{"compound": "Sc₅FePd₄", "space_group": "No. 123", "method": "HISS", "volume [Å3/atom]": 17.4}
{"compound": "Y5AgSe8", "space_group": "I-4", "method": "PET-MAD-S 1.6 (machine-learned potential)", "volume [Å3/atom]": 23.6}
{"compound": "Sr2SnIrO6", "space_group": "C2/m", "method": "MACE-MPA-0 (machine-learned potential)", "volume [Å3/atom]": 13.3}
{"compound": "rock-salt VN", "space_group": "Fm-3m", "system": "at 4 GPa", "method": "r2SCAN-L", "volume [Å3/atom]": 8.6, "observed": "VN (Fm-3m) at ambient pressure: volume = 8.77 Å³/atom (diffraction)"}
{"compound": "Sc₃O", "space_group": "No. 193", "method": "SevenNet-0 (machine-learned potential)", "volume [Å3/atom]": 17.7}
{"compound": "KAgRuCl₆", "space_group": "No. 149", "method": "r²SCAN", "volume [Å3/atom]": 28.2}
{"compound": "TaAg₆Sb", "space_group": "No. 123", "method": "r²SCAN", "volume [Å3/atom]": 18.4}
{"compound": "C5H12N2S", "space_group": "P21/c", "system": "at 2 GPa", "method": "LDA", "volume [Å3/atom]": 7.2, "observed": "C5H12N2S (P21/c) at ambient pressure: volume = 9.82 Å³/atom (293 K, diffraction)"}